Formula	Symmetry	System	measured	Method	Remark	Ionization potential [eV]
SnGeO$_4$	Cmmm	(010) facet, film thickness 9.8 Å	-	DFT (PBE)	-	7.35
indium gallium selenide In$_3$GaSe$_4$	P2$_1$/m	two-dimensional structure, layer number N = 1	-	PBEsol+D3	doubtful	6.04
YScInN3	C2/m	(100) surface, 14.7 Å film	-	r2SCAN meta-GGA	-	3.18
PbBi2Te4	-	sheet	-	LAK	-	5.53
Zn$_2$SO	Cm	(010) facet, film thickness 5.2 Å	-	DFT (PBEsol)	-	6.19
ZrHf$_3$SeS$_7$	-	two-dimensional structure	-	r2SCAN meta-GGA	-	6.50
wurtzite ZnTe	P63mc	(10-10) surface, 11.1 Å film	ZnTe (phase not stated): ionisation energy = 5.76 eV (photothreshold)	PBE0@PBE	-	6.01
indium aluminum phosphide In$_2$Al$_3$P$_5$	Imm2	(100) facet, film thickness 6.0 Å	-	HSE06@PBE	-	5.87
3C-gallium(III) phosphide	-	(110) facet, film thickness 5.8 Å	ionisation energy = 6.01 eV ((110) face)	DFT (PBE)	-	5.41
Pb3SnO4	Pm	sheet, 2 layers	-	LAK	doubtful	5.08
MgCdZn2S4	P3m1	(11-20) surface, 7.8 Å film	-	DFT (PBEsol)	-	6.15
tetragonal hafnium dioxide	-	(100) facet, film thickness 10.8 Å	-	DFT-LDA	doubtful: the cells may differ in a second way, such as a distortion that only some of them made, so their differences needn't come from the stated change	5.98